{"formula": "lithium iron(III) pyrophosphate", "sg": "P2₁", "case": "under biaxial strain of +3% in the (001) plane, other dimensions fixed", "xc": "PBEsol", "maximum local spin moment [μB]": 4.064, "elastic strain energy [meV/atom]": 8.514, "average in-plane normal stress (+ tensile, − compressive) [GPa]": 4.145, "lab value": "unstrained LiFeP2O7 (P21): ordered moment 4.6 μB (for Fe, at 1.5 K)"}
{"formula": "ferrous sulfide", "case": "2D slab", "xc": "PET-OMat-S (machine-learned potential)", "wavenumber of the lowest-lying optical phonon at the Brillouin zone centre (negative if imaginary) [cm^-1]": 242.8}
{"formula": "ordered Sc₀.₇₅Al₀.₂₅N", "sg": "P4̄3m", "xc": "LAK", "calculated energy band gap [eV]": 3.00}
{"formula": "MgO", "sg": "Fm-3m", "case": "-1.5% biaxial strain in the (111) plane", "xc": "PBEsol", "elastic strain energy [meV/atom]": 5.689, "average in-plane normal stress (+ tensile, − compressive) [GPa]": -6.331}